DFT results

HSE run on KNaTiO3 (space group C2/c) finished: calculated minimum vertical gap between the valence and conduction bands = 5.47 eV
r²SCAN run on Pm2Bi4O9 (space group C2/m) (remark: 4f levels left out) finished: calculated minimum vertical gap between the valence and conduction bands = 3.22 eV
HSE run on barium hexafluoronickelate(IV) (BaNiF6) (space group R-3) finished: calculated minimum vertical gap between the valence and conduction bands = 4.34 eV
GGA-PBE run on nickelous chloride (NiCl2) (space group Fd-3m) finished: calculated minimum vertical gap between the valence and conduction bands = 1.37 eV [lab value: NiCl2 (R-3m): band gap 4.7 eV]
r²SCAN run on SrTi2O5 (space group Pmmn) finished: calculated minimum vertical gap between the valence and conduction bands = 3.57 eV
r²SCAN run on NaFeO2 (space group Pna21) finished: calculated minimum vertical gap between the valence and conduction bands = 2.67 eV
r2SCAN+rVV10 run on chromic sulfide (Cr2S3) (space group P-31c) finished: calculated minimum vertical gap between the valence and conduction bands = 0.80 eV [lab value: Cr2S3 (R-3): band gap 0.98 eV (powder, UV-Vis absorption)]
r²SCAN run on Sr2IrVO6 (space group C2/m) finished: calculated minimum vertical gap between the valence and conduction bands = 0.59 eV
HSE run on Li3CuS2 (space group R3m) finished: calculated minimum vertical gap between the valence and conduction bands = 3.10 eV
r2SCAN+U run on orthorhombic bismuth manganese trioxide finished: calculated minimum vertical gap between the valence and conduction bands = 0.41 eV [lab value: BiMnO3 (monoclinic distorted perovskite, C2/c): band gap 0.9 eV (powder, soft X-ray emission and absorption)]
HSE run on Li4CuNBr2 (space group Immm) finished: calculated minimum vertical gap between the valence and conduction bands = 2.43 eV
r²SCAN run on BaSc(BO3)(CO3) (space group P21/m) finished: calculated minimum vertical gap between the valence and conduction bands = 4.49 eV
HSE run on strontium lutetium oxide (SrLu2O4) (space group Cmcm) finished: calculated minimum vertical gap between the valence and conduction bands = 4.81 eV
HSE run on HfAuIn (space group F-43m) finished: calculated minimum vertical gap between the valence and conduction bands = 1.18 eV
HSE run on Rb3Lu2InO6 (space group Cm) finished: calculated minimum vertical gap between the valence and conduction bands = 4.60 eV, mass per unit volume = 6.99 g cm⁻³, signed distance to the hull of all other phases (positive above) = 44 meV per atom
HSE run on CaHgF4 (space group P4/mmm) finished: calculated minimum vertical gap between the valence and conduction bands = 4.46 eV
r2SCAN+D4 run on NH4PBr4 (space group P-1) finished: calculated minimum vertical gap between the valence and conduction bands = 3.01 eV
r2SCANh run on lutetium orthoarsenate (LuAsO4) (space group I41/a) finished: calculated minimum vertical gap between the valence and conduction bands = 5.73 eV, mass per unit volume = 7.80 g cm⁻³, signed distance to the hull of all other phases (positive above) = 6 meV per atom
HSE run on double perovskite Cs2InSbCl6 finished: calculated minimum vertical gap between the valence and conduction bands = 0.74 eV
HSE run on Sr3Ge4O5Se6 (space group Cm) finished: calculated minimum vertical gap between the valence and conduction bands = 3.40 eV
r²SCAN run on MnCr4VS8 (space group P2/m) finished: calculated minimum vertical gap between the valence and conduction bands = 0.93 eV
HSE run on CuGaO(PO4) (space group C2/m) finished: calculated minimum vertical gap between the valence and conduction bands = 4.34 eV
HSE run on HgMnF6 (space group R-3) finished: calculated minimum vertical gap between the valence and conduction bands = 4.47 eV
r2SCAN+U run on CsTi2F7 (space group P4/mmm) finished: calculated minimum vertical gap between the valence and conduction bands = 1.82 eV